DFT results

compound  symmetry  system  experiment  theory  remark  result
orthorhombic SrMn4P2  Cmmm  -  -  r²SCAN  -  Weiss temperature -483 K
tetragonal lanthanum orthoniobate  -  La-on-Nb antisite  -  r2SCAN with HSE06 band edges  further charges may be stable  (1−/2−) CTL above the VBM 1.35 eV; (1−/2−) CTL below the CBM 4.42 eV
Sr2InNbO6  P21/c  Mg on In's site, in the growth that favours it most  -  r2SCAN with HSE06 band edges  -  formation energy (EF = Eg/2) -0.34 eV
monoclinic LiAlAs2O7  C2  -  -  r²SCAN  -  √⟨u_a²⟩ of As at 298 K 0.064 Å; rms displacement of As along the b axis at 298 K 0.063 Å; As c-axis RMS displacement at 298 K 0.060 Å; √⟨u_a²⟩ of O at 298 K 0.094 Å; rms displacement of O along the b axis at 298 K 0.081 Å; O c-axis RMS displacement at 298 K 0.091 Å
monoclinic Sc5Nb2C5  C2/m  -  -  r²SCAN  -  mean atomic volume 13.6 Å³ per atom
orthorhombic La2PdAuZn4  Amm2  -  -  r²SCAN  -  magnitude of the Au quadrupole coupling constant 443 MHz; highest zero-field quadrupole resonance frequency of the Au nuclei 224 MHz
orthorhombic CrO2 (chromium(IV) oxide)  Pnma  -  CrO2 (P42/mnm): spin stiffness 112.3 meV Å² (assuming an isotropic stiffness, from the magnetisation by Bloch's law)  r²SCAN  -  magnon stiffness constant D 435 meV Å²; exchange stiffness constant 11 pJ/m
Ca3Ni2Si4  C2/m  -  -  r²SCAN  -  T_lum (film thickness 10 nm) 39 %
Sr3YIrO6  R-3c  -  -  r²SCAN  -  polaron effective mass m*p (electron) 4.2 m_0
orthorhombic TiNb2Ir  Ama2  193Ir Mössbauer spectroscopy  -  r²SCAN  -  ΔEQ(Ir) 0.52 mm/s; EFG Vzz (Ir) 3.39 ×10²¹ V/m²; iridium electric field gradient (EFG) asymmetry parameter 0.04
VCoIr6  P4/mmm  -  -  r²SCAN  -  magnitude of the Co quadrupole coupling constant 4.49 MHz; highest zero-field quadrupole resonance frequency of the Co nuclei 0.963 MHz
F-43m CdSe(110) on Fm-3m PbSe(110)  -  -  -  r2SCAN+rVV10 with HSE06 band edges  this method missed its lab check  conduction band offset ΔEc (positive if lower in the substrate) 0.23 eV
Y6Au2TeSe3  C2/m  197Au Mössbauer spectrum  -  r2SCAN+rVV10  -  ΔEQ(Au) -2.95 mm/s; EFG Vzz (Au) -26.4 ×10²¹ V/m²; gold electric field gradient (EFG) asymmetry parameter 0.56
ZnSnSb2(100)/CdTe(100), lattice match 2  -  -  -  r2SCAN+rVV10  -  potential step due to the interface dipole -0.11 eV
monoclinic Sb2S3 (antimony(III) sulfide)  C2/m  -  -  r2SCAN + SOC  The undoped crystal's own electrons and holes change the coefficient by 10 μV/K or more up to 10¹⁸ per cm³ at 900 K, and the second set's often at heavier doping and lower temperature too. Those values hang on the gap, and on giving electrons and holes the same relaxation time. r2SCAN usually makes a gap too narrow. HSE06 gives these bands a gap of 1.69 eV  600 K intrinsic carrier concentration 4.7e+14 per cm³
tetragonal Ta3Ru5B2  P4/mbm  -  -  r2SCAN + SOC  The undoped crystal's own electrons and holes change the coefficient by 10 μV/K or more up to 10²¹ per cm³ at 300 K, up to 10²¹ at 600 K and up to 10²¹ at 900 K, and the second set's often at heavier doping and lower temperature too. Those values, of which some even have their sign reversed, hang on the overlap, and on giving electrons and holes the same relaxation time. r2SCAN can close a real gap. HSE06 gives these bands no gap  undoped Seebeck coefficient at 900 K -8 uV/K